r²SCAN+rVV10 gives KBiSe2 (#15) a shear modulus μ of 18 GPa and a modulus of elasticity in tension of 42 GPa. r2SCAN meta-GGA gives Hf15MoC16 (#229) a shear modulus μ of 201 GPa and a modulus of elasticity in tension of 477 GPa. r²SCAN+U+rVV10 gives paramelaconite (Cu4O3) a shear modulus μ of 20 GPa and a modulus of elasticity in tension of 57 GPa. r²SCAN+U predicts that CmTi2O6 (#12) has a shear modulus μ of 67 GPa and a modulus of elasticity in tension of 173 GPa. r²SCAN+U predicts that pyrochlore La2Ti2O7 has a shear modulus μ of 95 GPa and a modulus of elasticity in tension of 243 GPa. r²SCAN+rVV10 gives Mg2HfSn2Se8 (C2/m) a shear modulus μ of 27 GPa and a modulus of elasticity in tension of 67 GPa. r2SCAN meta-GGA gives monoclinic SrAl2O4 a shear modulus μ of 49 GPa and a modulus of elasticity in tension of 123 GPa. DFT-LDA gives LiCa2Os3 (#194) a shear modulus μ of 58 GPa and a modulus of elasticity in tension of 152 GPa. r²SCAN+rVV10 gives CsRh48Te8 (#111) a shear modulus μ of 56 GPa and a modulus of elasticity in tension of 136 GPa. r2SCAN meta-GGA predicts that BiMgSbO6 (#102) has a shear modulus μ of 86 GPa and a modulus of elasticity in tension of 220 GPa. r2SCAN meta-GGA predicts that NaSc5Ir4Au2 (P4/mmm) has a shear modulus μ of 55 GPa and a modulus of elasticity in tension of 141 GPa. r²SCAN+rVV10 predicts that K5LiIn2NHS5 (#9) has a shear modulus μ of 10 GPa and a modulus of elasticity in tension of 26 GPa. r2SCAN meta-GGA predicts that SrNdGaO4 (Aem2) has a shear modulus μ of 81 GPa and a modulus of elasticity in tension of 205 GPa. r²SCAN+rVV10 gives BeSO4 (R-3) a shear modulus μ of 22 GPa and a modulus of elasticity in tension of 52 GPa. r2SCAN meta-GGA gives Zn2GaAsS2 (#44) a shear modulus μ of 39 GPa and a modulus of elasticity in tension of 100 GPa. DFT (PBEsol) predicts that FeCoGa6 (#65) has a shear modulus μ of 68 GPa and a modulus of elasticity in tension of 170 GPa. r²SCAN+rVV10 gives Gd2Os (#139) a shear modulus μ of 27 GPa and a modulus of elasticity in tension of 70 GPa. r2SCAN meta-GGA predicts that Nb2MnAl3 (P63/mmc) has a shear modulus μ of 107 GPa and a modulus of elasticity in tension of 259 GPa. DFT (PBEsol) gives Ta2CdC (P-3m1) a shear modulus μ of 96 GPa and a modulus of elasticity in tension of 244 GPa. r2SCAN meta-GGA gives LiSm4Ni (#216) a shear modulus μ of 14 GPa and a modulus of elasticity in tension of 37 GPa. r²SCAN+U+rVV10 gives Co5O8 (#164) a shear modulus μ of 59 GPa and a modulus of elasticity in tension of 153 GPa. r2SCAN meta-GGA gives YNi4B (#191) a shear modulus μ of 84 GPa and a modulus of elasticity in tension of 216 GPa. r2SCAN meta-GGA predicts that Mn4Al4Ge (#129) has a shear modulus μ of 80 GPa and a modulus of elasticity in tension of 188 GPa. r2SCAN meta-GGA predicts that Sc5Ge2S3 (C2/m) has a shear modulus μ of 64 GPa and a modulus of elasticity in tension of 155 GPa. r²SCAN+U+rVV10 gives Ag2MnTeO6 (#163) a shear modulus μ of 20 GPa and a modulus of elasticity in tension of 57 GPa. r2SCAN meta-GGA gives PbHf4SnN3 (#160) a shear modulus μ of 31 GPa and a modulus of elasticity in tension of 82 GPa. r2SCAN meta-GGA predicts that Ba2DySbO6 (Fm-3m) has a shear modulus μ of 88 GPa and a modulus of elasticity in tension of 220 GPa. DFT (PBEsol) gives Sc6Hf21C25 (#166) a shear modulus μ of 159 GPa and a modulus of elasticity in tension of 381 GPa. When LiBr (Fm-3m) is measured, the shear modulus is 14.7 GPa (rock salt, 300 K, Hill average of single-crystal elastic constants, ultrasonic pulse) and the Young's modulus is 37.67 GPa (NaCl structure, polycrystal, 298 K, Voigt-Reuss-Hill average of single-crystal constants, from single-crystal elastic constants). r²SCAN+rVV10 gives rock-salt LiBr (Fm-3m) a shear modulus μ of 20 GPa and a modulus of elasticity in tension of 49 GPa. Experiment gives Ga2O3 (R-3c) a Young's modulus of 283.4 GPa (film, (0001) face, nanoindentation). Experiment gives Ga2O3 (β, C2/m) a shear modulus of 88 GPa (298 K, Voigt average of measured single-crystal stiffnesses). r2SCAN meta-GGA predicts that corundum-type Ga2O3 has a shear modulus μ of 104 GPa and a modulus of elasticity in tension of 271 GPa. r2SCAN meta-GGA gives KNa2BiTe3 (#198) a shear modulus μ of 8 GPa and a modulus of elasticity in tension of 20 GPa. r2SCAN meta-GGA gives Ru4Ga3Ge (Pmmm) a shear modulus μ of 95 GPa and a modulus of elasticity in tension of 250 GPa.